compound & symmetry & case & experiment & theory & remark & result \\
\hline
Mg2Cd2HgTe5 & C2 & neutral Hg-on-Cd antisite, 30-atom cell & - & LDA & - & computed widest gap near the Fermi level 0.763 eV; computed gap between filled and empty levels 0.763 eV \\
HgZn$_{5}$Se$_{3}$Te$_{3}$ & P3m1 & - & - & SOGGA & - & computed widest gap near the Fermi level 0.315 eV; computed gap between filled and empty levels 0.315 eV \\
In$_{2}$Ga$_{2}$PAs$_{3}$ & C2 & silicon dopant on a phosphorus site, sublattice concentration 1/4 & - & HSE06 & - & computed widest gap near the Fermi level 0.820 eV; computed gap between filled and empty levels 0.000 eV \\
Zr$_{2}$Sn$_{3}$S$_{5}$Se$_{5}$ & P3m1 & - & - & TM & - & computed widest gap near the Fermi level 0.554 eV; computed gap between filled and empty levels 0.554 eV \\
sodium lithium yttrium fluoride NaLiY$_{2}$F$_{8}$ & Cmcm & - & - & DSH & - & computed widest gap near the Fermi level 13.30 eV; computed gap between filled and empty levels 13.30 eV \\
tetragonal lanthanum vanadate & - & strontium dopant on a vanadium site, sublattice concentration 1/6 & LaVO4 (P21/c): optical gap = 3.4 eV (roughly, from a Tauc plot that assumes an indirect gap, at room temperature, by diffuse reflectance, on a polycrystal) & DD-PBE0 & doubtful & computed widest gap near the Fermi level 1.854 eV \\
cesium lanthanum copper selenide CsLa$_{2}$CuSe$_{4}$ & Cmcm & neutral cesium vacancy, 32-site supercell & - & HSE06 & - & computed widest gap near the Fermi level 1.775 eV; computed gap between filled and empty levels 0.000 eV \\
RbNiBr$_{3}$ (rubidium nickel tribromide) & P6$_{3}$/mmc & neutral interstitial fluorine atom, 30-site supercell & - & DD-PBE0 & not the ground state; doubtful: the run may have ended in a false, metastable or unconverged electronic or spin state & computed widest gap near the Fermi level 2.059 eV; largest spin moment on one atom 1.576 μB \\